Calculated properties

GeS (space group No. 166) by HSEsol+SOC → calculated E_g (direct) 0.728 eV; vs experiment: GeS (Pnma): smallest direct gap 1.7 eV (single crystal, 20 K, photoreflectance)
BiZn3Ca3As2H3 (space group No. 146) by r2SCAN+SOC → calculated E_g (direct) 1.511 eV
BiCdTlCl6 (space group No. 149) by DD-PBE0 → calculated E_g (direct) 5.450 eV
TeO3 (space group No. 62) by HSE → calculated E_g (direct) 2.932 eV
RbC (space group No. 189) by DD-PBE0 → calculated E_g (direct) 6.479 eV
GaAl6As5Bi2 (space group No. 160) by PBE0+SOC (remark: doubtful: the k-points may have missed a band edge, or a crossing of bands) → calculated E_g (direct) 0.428 eV
MgS (space group P4/nmm) by r2SCAN+D3(BJ) → calculated E_g (direct) 3.171 eV
ZnCaOTe (space group No. 186) by evGW0@r2SCAN → calculated E_g (direct) 2.968 eV